DFT results

ZnWN2 (space group P63/mmc), elements: metals / r²SCAN / formation energy E_f of the most favorable swap defect between two different elements: 5.87 eV
LiZnSb (space group F-43m), interstitial H / the study of a defect (r2SCAN, against HSE06's band edges) / energy of formation of the defect with the Fermi energy at the gap centre, in the growth limit that favours it: 1.36 eV
Li9Ir8Al19(11-22) surface (space group P-31m) / r²SCAN / surface energy per unit area: 1.42 J/m2
MnGaO3 (space group P-1), temperature: 300 / PET-OMat, anharmonic (SCPH), static frequency at 300 K, on a structure that the potential relaxed and DFT didn't / static ω(Γ) of the lowest optical branch at T = 300 K (SCPH, MLIP): 96 cm-1
CaY2V2Si3O12 (space group I41/acd) / r²SCAN / mass density: 4.42 g/cm3 / formation energy with respect to competing phases: 6 meV/atom / cohesive energy per atom: 6.59 eV atom⁻¹
antiferroelectric potassium cyanide / r2SCAN+rVV10 / net magnetization: 0.00 μ_B/atom
GaS (space group C2/m) / r²SCAN / net magnetization: 0.00 μ_B/atom
PbZn8Ge3O16 (space group P2), zinc-site lithium / r2SCAN, against HSE06's band edges / position of the defect's donor level below E_CBM: 2.33 eV / acceptor level above the VBM: 0.65 eV / trap depth of the deepest defect level, relative to the nearest band edge: 0.65 eV
Ti2Mo2Ru (space group I4/mmm), (105) surface / r²SCAN / work function: 4.58 eV
La2SnO2 (space group I4/mmm) / r2SCAN+rVV10 / bulk modulus K: 59 GPa
LiBiF6 (space group P-1) / HSE06+D3 / formation enthalpy: -2.19 eV atom⁻¹
weberite-type Gd3NbO7 (space group Cmcm) / r²SCAN / mass density: 7.49 g/cm3 / formation energy with respect to competing phases: -4 meV/atom / cohesive energy per atom: 7.05 eV atom⁻¹
4H-silicon carbide / r²SCAN / formation enthalpy: -0.30 eV atom⁻¹ [expt.: formation enthalpy = -66.6 kJ/mol (4H)]
AlTe (space group C2/m) / r2SCAN+rVV10 / G: 12 GPa / modulus of elasticity: 30 GPa
sodium hexafluoroscandate (Na3ScF6) (space group R-3) / r2SCAN+rVV10 / bulk modulus K: 47 GPa [expt.: Na3ScF6 (P21/c): bulk modulus = 46 GPa (single crystal, high-pressure single-crystal X-ray diffraction)]
MgCoCrO4 (space group Imma) / r²SCAN / average volume per atom: 9.9 Å³ per atom
Sr2CdWO6(100) surface (space group P21/c) / r²SCAN (remark: perhaps lowered by a distortion) / surface energy per unit area: 1.04 J/m2
Na2Ba3HgPo2Te2 (space group R-3m) / r2SCAN+rVV10 / G: 16 GPa / modulus of elasticity: 41 GPa
AlB2-type ScZn2 / r²SCAN / net magnetization: 0.00 μ_B/atom
Au2Ti6N5 (space group R-3m), (0001) surface / r²SCAN / r2SCAN-calculated fluorine adsorption energy ΔE_F: 0.08 eV
Ga7GeTcSi7O28 (space group P1) / r²SCAN / bulk modulus K: 123 GPa
OsSbP (space group P21/c) / r2SCAN+rVV10 / formation enthalpy: -0.26 eV atom⁻¹
Ni4Ga3Ge4 (space group R-3m) / LDA / average volume per atom: 14.0 Å³ per atom
Ra8SnO6 (space group I4/mmm) / r²SCAN / formation enthalpy: -2.12 eV atom⁻¹
Mg14SnTe16 (space group Imm2) / r2SCAN+rVV10 / average volume per atom: 33.8 Å³ per atom
Ca4Bi4UO13 (space group P4/m) / HSE06 / calculated smallest direct band-gap energy E_g,dir: 2.96 eV
ZnIr2S4 (space group Pnma), hydrogen at an interstitial site / a hydrogen-like model (on r2SCAN's band mass) (remark: a hydrogen-like estimate) / position of the defect's donor level below E_CBM: 0.05 eV / trap depth of the deepest defect level, relative to the nearest band edge: 0.05 eV
silicon oxide phosphate (Si5O(PO4)6) (space group R-3), (10-11) surface plane / r2SCAN+rVV10 / surface energy per unit area: 1.45 J/m2
Au2Cd (space group Cmcm) / r²SCAN / net magnetization: 0.00 μ_B/atom
NaTi2TaN4(0001) surface (space group P63/mmc) / r²SCAN / work function: 2.57 eV
Na3LiDy4Cu24O32 (space group Im-3) / r2SCAN+U (remark: 4f levels left out) / calculated bandgap energy: 0.89 eV
Ba2GaNbO6 (space group Fm-3m) / HSE06 / calculated bandgap energy: 4.92 eV